| Formula | Space group | observed | Theory | Volume [Å³/atom] |
|---|---|---|---|---|
| V3As2 | P4/m, No. 83 | volume = 14.78 Å³/atom (diffraction) | SevenNet-l3i5 (machine-learned potential) | 15 |